compound; space group; method; rigidity modulus [GPa]; Young's modulus [GPa]; experiment
TiTaN2; P4/mmm, No. 123; DFT-r2SCAN; 176; 448; -
omega-phase Ti; -; DFT-r2SCAN; 63; 157; shear modulus = 60 GPa (polycrystal, resonant ultrasound), Young's modulus = 152 GPa (polycrystal, resonant ultrasound)
Zn2SiS4; I-42m, No. 121; DFT-r2SCAN; 29; 73; -
Sc2Zr3Ge4; P41212, No. 92; DFT-r2SCAN; 66; 166; -
ZrPd2; I4/mmm, No. 139; DFT-r2SCAN; 32; 90; -
Sc5Pt6Cd; Immm, No. 71; DFT-r2SCAN; 36; 100; -
BaZn2Sb2; Pnma; r²SCAN+rVV10; 25; 64; -
BaSO4; Pnma, No. 62; DFT-r2SCAN; 20; 54; shear modulus = 23.2 GPa (barite, single crystal, 298 K, isotropic average), Young's modulus = 57.8 GPa (barite, polycrystal, natural massive barite)